{"formula": "PbGe2SnTe5", "sg": "P3m1", "case": "+3% biaxial strain in the (0001) plane, other dimensions held", "xc": "rev-vdW-DF2", "remark": "doubtful", "energy relative to the unstrained cell [meV/atom]": 13.59}
{"formula": "ReS2Se2V", "sg": "P-6m2, hexagonal", "xc": "r2SCAN+rVV10", "density of states within about 0.2 eV of the Fermi level [states/eV per atom]": 0.426, "spin polarisation near the Fermi level [%]": -7.66, "largest spin moment on one atom [μB]": 0.959}
{"formula": "S3Se3Sn2Zr", "case": "sheet", "xc": "HSEsol", "remark": "doubtful", "ionization potential [eV]": 6.77}
{"formula": "lutetium niobate", "sg": "P-4m2, tetragonal", "xc": "DFT (r2SCAN)", "remark": "doubtful", "electron effective mass [m_e]": 0.67}
{"formula": "O7SiTiY2", "sg": "Cm, monoclinic", "xc": "HSEsol", "computed band gap [eV]": 6.13}
{"formula": "cubic indium(III) nitride", "xc": "TPSS", "volume [Å³/atom]": 16.0, "observed": "InN (P63mc): volume 15.39 Å³/atom (diffraction)"}
{"formula": "Ge2HfZrO6", "sg": "P4/mmm", "case": "at 10 GPa", "xc": "DFT-PBEsol", "computed band gap [eV]": 1.57}
{"formula": "CdIn2O6Sn", "sg": "P-6m2, hexagonal", "xc": "rev-vdW-DF2", "computed band gap [eV]": 0.00}